When RuZrSr2O6 (space group Pmna) is calculated with DFT-PBE, the density of states within about 0.4 eV of the Fermi level is 0.243 states/eV per atom. When a sheet of GeS (-2.4% biaxial strain in its plane) is calculated with DFT (LDA) (remark: doubtful), the mean electron effective mass is 0.33 electron masses. When NiCoSi (space group F-43m) (fixed PtNiSi cell) is calculated with WC, the density of states within about 0.2 eV of the Fermi level is 1.807 states/eV per atom, the mean Fermi velocity is 1.741 10⁵ m/s, the spin polarisation near the Fermi level is -70.24 % and the largest spin moment on one atom is 1.549 μB. When B4As3Sb (space group Cm) (-3% isotropic strain within the (001) plane) is calculated with PET-MAD-S 1.6 (machine-learned potential), the energy relative to the unstrained cell is 25.14 meV/atom and the mean in-plane stress, positive in tension is -9.638 GPa. When MoWS2Se2 (space group Cm) (-0.5% isotropic strain within the (100) plane) is calculated with PBE+D3(BJ), the calculated band gap is 0.74 eV. Experiment gives MoWS2Se2 (alloy, P63/mmc) an optical gap of 1.74 eV (nanostructure, UV-Vis absorbance). We ran PBE+D3(BJ) on HfGeSn3S5Se5 (space group P3m1) (fixed HfZrSn3S5Se5 cell) and found that its calculated smallest direct gap is 0.297 eV. We ran DFT-r2SCAN on SnGaInMgN4 (space group Pm) and found that its calculated smallest direct gap is 0.921 eV. We ran HSE06@PBE on BiCsF6 (space group R-3) (+0.5% isotropic strain within the (0001) plane) and found that its calculated band gap is 5.07 eV. When MoN (space group P63/mmc) (-1% isotropic strain within the (0001) plane) is calculated with PBE+rVV10L, the density of states at the Fermi level is 0.365 states/eV per atom, the energy relative to the unstrained cell is 4.806 meV/atom and the mean in-plane stress, positive in tension is -7.561 GPa. When Al16Pd7Eu6 (space group Fm-3m) is calculated with PBE+U, the largest spin moment on one atom is 6.770 μB. We ran DFT-r2SCAN on B2NP (space group Cm) and found that its calculated band gap is 0.00 eV. We ran PET-OMAD-S (machine-learned potential) on YSc6InN8 (space group C2/m) (+3% biaxial strain in the (001) plane, other dimensions held) and found that its energy relative to the unstrained cell is 28.48 meV/atom and its mean in-plane stress, positive in tension is 12.04 GPa. We ran DFT-PBE on Ge5Si7 (space group P3m1) (-1.5% biaxial strain in the (10-10) plane) and found that its energy relative to the unstrained cell is 5.755 meV/atom and its mean in-plane stress, positive in tension is -2.830 GPa. When InGaZnO4 (space group R3m) (+1.5% biaxial strain in the (0001) plane) is calculated with PET-OMAD-S+D3(BJ) (machine-learned potential), the energy relative to the unstrained cell is 4.259 meV/atom and the mean in-plane stress, positive in tension is 3.829 GPa. When Pt4NiAl5 (space group P3m1) (on the lattice of Pt4NiSi5) is calculated with DFT-PBEsol, the density of states within about 0.2 eV of the Fermi level is 0.419 states/eV per atom. We ran DFT-PBE on AlGa3PSb3 (space group P3m1) and found that its calculated band gap is 0.00 eV. When SnGe2C (space group P3m1) is calculated with rev-vdW-DF2, the density of states within about 0.2 eV of the Fermi level is 0.445 states/eV per atom and the mean Fermi velocity is 6.038 10⁵ m/s. When HgCsBr3 (space group Pm-3m) is calculated with rSCAN, the calculated band gap is 0.00 eV. Experimentally, HgCsBr3 (trigonal noncentrosymmetric, P32) has a band gap of 3.0 eV (powder, UV-vis diffuse reflectance). We ran PET-OMat-S+D3(BJ) (machine-learned potential) on InSc4N5 (space group I4/m) (+2% isotropic strain within the (001) plane) and found that its energy relative to the unstrained cell is 11.04 meV/atom and its mean in-plane stress, positive in tension is 7.249 GPa. We ran DFT-r2SCAN on NbTaO5 (space group Pmc21) ([100] axis strained uniaxially by -4.5%) and found that its hole mass (harmonic mean over directions) is 1.584 m_e. When Cr2SrSiO6 (space group Cc) is calculated with PBE+U, the formation energy is -2.73 eV per atom. When Al2PAs (space group R3m) (+1.5% isotropic strain within the (0001) plane) is calculated with DFT-PBEsol, the volume is 22.1 Å³ per atom. We ran DFT-PBE on TaLuO4 (space group P-4m2) (remark: doubtful) and found that its mean electron effective mass is 0.70 electron masses. We ran DFT-PBEsol on HfO2 (space group P42/nmc) (remark: doubtful) and found that its static dielectric constant is 61.5. In the lab, HfO2 (phase not stated) shows a static permittivity of 25 (gate dielectric). We ran GLLB-SC on TaAlSr2O6 (space group P4/mmm) and found that its calculated band gap is 2.98 eV. When Pt2SnTiS8 (space group C2/m) (+3.6% isotropic strain within the (001) plane) is calculated with GFN1-xTB (tight binding) (remark: doubtful: it relaxed to a cell whose proportions differ from the given one's by over 8%), the volume is 20.1 Å³ per atom. We ran DFT-PBE on InSc5N6 (space group Cmmm) (+2% biaxial strain parallel to (100), zero out-of-plane strain) and found that its hole mass (harmonic mean over directions) is 0.348 m_e, its energy relative to the unstrained cell is 12.16 meV/atom and its mean in-plane stress, positive in tension is 8.057 GPa. When Co4ZrSrGe4 (space group C2/m) is calculated with SevenNet-l3i5 (machine-learned potential), the shear modulus (Hill average) is 43.24 GPa and the Young's modulus (Hill average) is 116.0 GPa. When InSc3N4 (space group C2/m) (-0.5% isotropic strain within the (001) plane) is calculated with SevenNet-0 (machine-learned potential), the volume is 11.7 Å³ per atom. We ran DFT-PBE on zincblende CuBr (-1% isotropic strain within the (111) plane) and found that its volume is 23.1 Å³ per atom. In the lab, unstrained CuBr (F-43m) shows a volume of 23.03 Å³/atom (diffraction). We ran DFT (LDA) on rhodochrosite (MnCO3) (space group R-3c) and found that its calculated smallest direct gap is 1.755 eV. When ZnSnO2 (space group P4mm) (at 1.5 gigapascals) is calculated with mBJ, the mean electron effective mass is 0.53 electron masses.